Simulation summary

Task: estimate the N12 result for a (0001) film of Zr2CuZn6 (about 11 Å thick (on the ordered crystal's own axes), with Ag for the outermost Zn).
Answer: electron work function 4.06 eV

Q: What does r2SCAN give for the point defect Lu_Ti in baddeleyite-type TiO2 (1 in every 8 substituted) (remark: doubtful)?
A: The substitution energy is 1.62 eV.

Task: estimate the PBEsol result for Rb2AgRhCl6 in #225.
Answer: bulk modulus 40 GPa

Q: What does rMGGAC give for a 2D form of HgHI in #1 (2 ML)?
A: The ionization potential is 6.38 eV.

Task: estimate the PBEsol result for S substituting for O (next to 4 La) in La2Ir2O7 in Fd-3m (1 in 28) (remark: doubtful: the cell isn't fully relaxed).
Answer: substitution energy 6.68 eV

Q: What does HSE12s give for the (100) facet of Ra2TeF2 in #139 (d_slab = 8.9 Å)?
A: The ionization potential is 2.54 eV.

Q: What does r2SCAN give for the (001) facet of MnRhP in #62 (d_slab = 7.0 Å)?
A: The electronic density of states near the Fermi level (within about 0.2 eV) is 0.495 states/eV per atom, the spin polarization near the Fermi level is -7.44 % and the max. atomic spin moment ms is 4.054 μ_B.

Task: estimate the HSE06 result for a neutral Rh-on-Y antisite in Y2Rh3Si in P63/mmc (36-atom cell).
Answer: electronic density of states near the Fermi level (within about 0.4 eV) 0.438 states/eV per atom

Task: estimate the HISS result for the (010) surface of GdNbO4 in C2/c (11.0 Å film).
Answer: calculated electronic band gap 5.72 eV
When GdNbO4 (C2/c) is measured, the optical gap is 4.93 eV (from a fit that allows for excitons, at an unstated temperature, by diffuse reflectance, on a powder).

Task: estimate the PBEsol result for the (110) facet of ZrTa2Nb3 in #123 (d_slab = 7.0 Å).
Answer: electron work function 4.68 eV

Q: What does r2SCAN give for the point defect Va_Se^× (site 6 of 7) in a sheet of V2Pt3S3Se7 (30 atoms/cell) (remark: doubtful)?
A: The electron work function is 5.55 eV.

Q: What does rev-vdW-DF2 give for IrZn2Ge in #194?
A: The calculated electronic band gap is 0.00 eV.